Computed values

compound  space group  case  functional  remark  result  observed
NbCo6Cu5  Cmmm  -  r²SCAN  doubtful: it relaxed to a cell whose proportions differ from the given one's by over 8%  longitudinal speed of sound in a polycrystal 5.233 km/s; transverse speed of sound in a polycrystal 2.428 km/s; elastic Debye temperature 357.5 K  -
rhombohedral LaGaO3  -  +5.4% shear, axes [0001] and [1-100]  HSE06+BSE  -  refractive index at 589 nm with excitons 2.182  -
Ta2WCo9  R3m  +1% biaxial strain in the (10-10) plane  GGA-PBEsol  -  theoretical band gap 0.00 eV  -
LaSnTe3  P-31m  -  MGGAC  -  hole mass (harmonic mean over directions) 0.862 m_e  -
VWB4  Pmmm  uniaxial strain ε = -2% along [100]  r2SCAN+SOC  -  volume 8.2 Å³ per atom  -
Ga2B2P3Sb  R3m  biaxial ε_∥ = +1.5%, (0001) plane  HSE  -  mean electron effective mass 0.23 electron masses  -
Nb2VPt  P42/mmc  spins ferromagnetic  LDA  doubtful: it includes the strain energy of another functional's geometry  formation energy -0.36 eV per atom  -
PdPbI6  R-3m  biaxial ε_∥ = +0.75%, (0001) plane  r²SCAN  -  energy relative to the unstrained cell 0.249 meV/atom; mean in-plane stress, positive in tension 0.115 GPa  -
Pd7Au  Fm-3m  -  GFN1-xTB (tight binding)  -  elastic constant C11 137.0 GPa; elastic constant C12 145.1 GPa; elastic constant C44 25.57 GPa  -
MgVO3  Cmcm  -  LAK  -  largest spin moment on one atom 1.022 μB  -
MgHg6Te7  R3m  -  AM05  -  formation energy -0.29 eV per atom  -
CoRhAs2  P-3m1  -  HSE  -  density of states within about 0.2 eV of the Fermi level 0.435 states/eV per atom; mean Fermi velocity 6.793 10⁵ m/s; energy relative to the P21/m structure 50.67 meV/atom  -
CuSbSn  R-3m  -  PET-OMat-S (machine-learned potential)  doubtful: it relaxed to a cell whose proportions differ from the given one's by over 8%  formation energy 0.06 eV per atom  -
C8H18N2O4  C2/m  pressurized to 2 GPa  r2SCAN+D3(BJ)  -  theoretical band gap 5.27 eV  -
Ti3GaN2  P6_3/mmc  -  GGA-PBEsol  -  bulk modulus 195 GPa  -
GeSiO4  I4_1md  biaxial ε_∥ = -3%, (001) plane  BEEF-vdW  -  energy relative to the unstrained cell 21.73 meV/atom; mean in-plane stress, positive in tension -13.56 GPa  -
Pb3MgS4  P4/mmm  -  optB86b-vdW  -  hole mass (harmonic mean over directions) 0.133 m_e  -
RbK2Cu3P2  R-3m  uniaxial ε_[11-20] = +2.25%, ε_⊥ = 0  PBE0  -  theoretical band gap 2.79 eV  -
Ga2TeS  P3m1  17% unlike-species pairs, P3m1 ordering  rev-vdW-DF2  -  formation energy -0.46 eV per atom  -
Pb3HgTe4  P4/mmm  -  LDA  -  density of states within about 0.2 eV of the Fermi level 0.369 states/eV per atom  -
B2 RuGa  Pm-3m  biaxial ε_∥ = -1.5%, (001) plane  GGA-PBEsol  -  lowest optical phonon at the zone centre (negative if imaginary) 227.9 cm⁻¹  -
NiAu6In2  C2/m  -  GGA-PBEsol  -  formation energy -0.10 eV per atom  -
MoWRu2Ni4Si10  C2  -  HSE  doubtful: it includes the strain energy of another functional's geometry  formation energy -0.29 eV per atom  -
CH3Cl3Sn  Pnma  pressurized to 2 GPa  r2SCAN+D3(BJ)  -  longest distance from C to its first shell of neighbours 1.083 Å; change in volume -14.16 %  -
FrAgSnCl2F4  C2  biaxial ε_∥ = +1.6%, (001) plane  GGA-PBEsol  -  volume 25.7 Å³ per atom  -
BaYAgSe3  Cmcm  biaxial ε_∥ = -1%, (001) plane  r²SCAN  -  lattice constant a 4.231 Å; lattice constant b 14.07 Å; lattice constant c 10.81 Å; density 5.893 g/cm³; mean distance to the nearest neighbour 2.765 Å; shortest distance from Ag to its first shell of neighbours 2.610 Å  BaYAgSe3 (Cmcm): a = 4.239 Å (single crystal, 115 K, single-crystal X-ray diffraction, on the paper's own axes)
scheelite-type CaMoO4  -  -  rVV10  doubtful  hole mass (harmonic mean over directions) 2.159 m_e  -
Hg3SSe2  P3m1  -  MACE-MPA-0 (machine-learned potential)  -  volume 29.7 Å³ per atom  -
VTi2Si3C6  P3m1  -  r2SCAN+rVV10  -  reflectance at 589 nm 36.19 %; refractive index at 589 nm 3.848; extinction coefficient at 589 nm 0.787; refractive index at 193 nm 1.781; extinction coefficient at 193 nm 1.817  -
NaBi2  Fd-3m  -  GGA-PBEsol  doubtful  formation energy -0.19 eV per atom  -
MnIr8  I4/mmm  -  GGA-PBEsol  without LO-TO splitting  highest zone-center phonon frequency 224 cm⁻¹  -
In7Pb5  Pmm2  +0.75% biaxial strain in the (001) plane  r²SCAN  -  longest distance from In to its first shell of neighbours 3.724 Å; strain normal to the (001) plane -0.944 %  -